{"formula": "monoclinic H3TeCCl3", "sg": "P21/c", "case": "under uniaxial strain of -2% in the [010] direction", "xc": "PET-MAD-S 1.6+D3(BJ) (machine-learned potential)", "energy relative to the unstrained structure [meV per atom]": 0.144, "σ_uniaxial (tensile > 0) [GPa]": -0.145}
{"formula": "InGaSe2", "case": "sheet", "xc": "LDA", "remark": "doubtful", "CBM depth below vacuum [eV]": 4.81}
{"formula": "trigonal Se", "sg": "P3121", "xc": "PET-MAD-S 1.6+D3(BJ) (machine-learned potential)", "remark": "doubtful: it relaxed to a cell whose proportions differ from the given one's by over 8%", "G_Hill [GPa]": 8.03, "E_VRH [GPa]": 19.90, "C11 [GPa]": 14.71, "C12 [GPa]": 4.55, "C13 [GPa]": 8.78, "C33 [GPa]": 68.31, "expt.": "shear modulus = 9.2 GPa (hexagonal, 300 K, Voigt-Reuss-Hill average of measured single-crystal constants), Young's modulus = 24 GPa, C11 = 18.7 GPa (hexagonal, single crystal, 300 K), C12 = 7.1 GPa (hexagonal, single crystal, 300 K), C13 = 20.2 GPa (single crystal), C33 = 74.1 GPa (hexagonal, single crystal, 300 K)"}
{"formula": "NiZnGa2", "sg": "P-3m1", "xc": "PBEsol", "ΔHf [eV per atom]": -0.16}